DFT results

tetragonal Bi2Mn2O3Se2 [I4/mmm] (uniaxially strained by +1% along [100]) was studied in PET-OMat-S (machine-learned potential) (remark: not the ground state), where its energy relative to the unstrained structure equals 0.511 meV/atom and its uniaxial stress (tension positive) equals 0.902 GPa.
hexagonal gallium(III) arsenide [P63/mmc] was studied in DFT (PBEsol), where its volume equals 18.9 A^3/atom. When GaAs (F-43m) is measured, the volume is 22.59 Å³/atom (diffraction).
tetragonal ZrTiSe4 [I-4m2] was studied in hybrid DFT (HSE06), where its computed VBM–CBM gap equals 0.00 eV.
tetragonal YRu2Si2 [I4/mmm] (P = 12 GPa) was studied in DFT (PBEsol), where its volume change equals -6.135 %.
Co2SiO4 [Fd-3m] (at 8 GPa) was studied in DFT (PBE), where its lattice parameter a equals 8.058 angstrom, its D_calc equals 5.331 g/cm³, its mean nearest-neighbour (NN) spacing equals 1.769 angstrom, its shortest Si–neighbor distance in the first coordination shell equals 1.649 angstrom, its longest center-to-vertex distance in the Si coordination polyhedron equals 1.649 angstrom and its volume change equals -3.616 %. When Co2SiO4 (spinel, Fd-3m) at ambient pressure is measured, the density is 5.174 g/cm³ (from X-ray cell). When Co2SiO4 (γ (spinel), Fd-3m) at ambient pressure is measured, a = 8.139 Å (296 K, X-ray diffraction).
trigonal Ga5AlP6 [P3m1] was studied in GLLB-SC, where its reciprocal of the direction-averaged inverse hole effective mass equals 0.266 m₀.
Within WC, cubic Ba2ZrHfO6 [Fm-3m] is found to have a computed VBM–CBM gap of 3.33 eV.
Within PET-MAD-S 1.6 (machine-learned potential), orthorhombic Ti2PdAu [Pmm2] (uniaxially strained by +1.5% along [001]) is found to have a volume of 16.1 A^3/atom.
trigonal Sn3SiGe4 [P3m1] (under biaxial strain of +0.5% in the (0001) plane) was studied in DFT (PBE), where its volume equals 28.1 A^3/atom.
rhombohedral GaAlAsSb [R3m] (strained +6.75% in shear between [0001] and [1-100]) was studied in PET-OMat-S+D3(BJ) (machine-learned potential) (remark: without LO-TO splitting), where its ω_max(Γ) equals 360 cm^-1.
Within CHGNet 0.3.0 (machine-learned potential), HfVO4 [P21] (remark: doubtful: it relaxed to a cell whose proportions differ from the given one's by over 8%) is found to have an incompressibility of 160 GPa.
Within DFT (PBEsol), orthorhombic La3Ir4Fe4B6 [Fmm2] is found to have a volume of 12.8 A^3/atom.
tetragonal ThNi2Ge2 [I4/mmm] (ε_biax = +1.5% in the (001) plane, all other strains zero) was studied in DFT (r2SCAN) (remark: without LO-TO splitting), where its ω_max(Γ) equals 234 cm^-1.
Within MACE-MPA-0 (machine-learned potential), monoclinic BeZn3Te4 [Cm] (uniaxial [001] strain of +3%, laterally clamped) is found to have an energy relative to the unstrained structure of 6.597 meV/atom and a uniaxial stress (tension positive) of 2.455 GPa.
Within PBE+U, monoclinic Li4FeTe3O12 [P2] is found to have a lattice parameter a of 5.025 angstrom, a b lattice parameter of 8.643 angstrom, a lattice parameter c of 5.219 angstrom and a β angle of the conventional unit cell of 91.00 deg.
cubic BaCdFeH6 [F-43m] was studied in hybrid DFT (HSE06), where its computed minimum vertical band gap equals 3.022 eV.
orthorhombic titanium monosilicide [Cmmm] (under biaxial strain of +1.5% in the (001) plane) was studied in DFT (r2SCAN) (remark: doubtful), where its energy relative to the unstrained structure equals 3.806 meV/atom.
TiSnS2Se2 [Pm] was studied in PBE+D3(BJ), where its ΔE_f equals -0.78 eV per atom.
Within DFT (PBE), monoclinic CDA [P21] is found to have an average nearest-neighbor distance at the 4-coordinate As site of 1.730 angstrom.
LuTaO4 [P-4m2] was studied in DFT (PBE), where its ΔE_f equals -3.12 eV per atom.
Within DFT (PBEsol), tetragonal PbGeTi2O6 [P4/mmm] is found to have a reciprocal of the direction-averaged inverse hole effective mass of 0.415 m₀.
tetragonal lithium tetraiodoaluminate [I41md] was studied in PET-OMat-S+D3(BJ) (machine-learned potential), where its incompressibility equals 11 GPa.
orthorhombic HZO [Cmmm] (under biaxial strain of +1% in the (001) plane) was studied in DFT (PBEsol) (remark: doubtful), where its average electron effective mass equals 0.85 m₀.
Within HSE06@PBE, a sheet of Al3TeSeS is found to have an EA of 3.57 eV.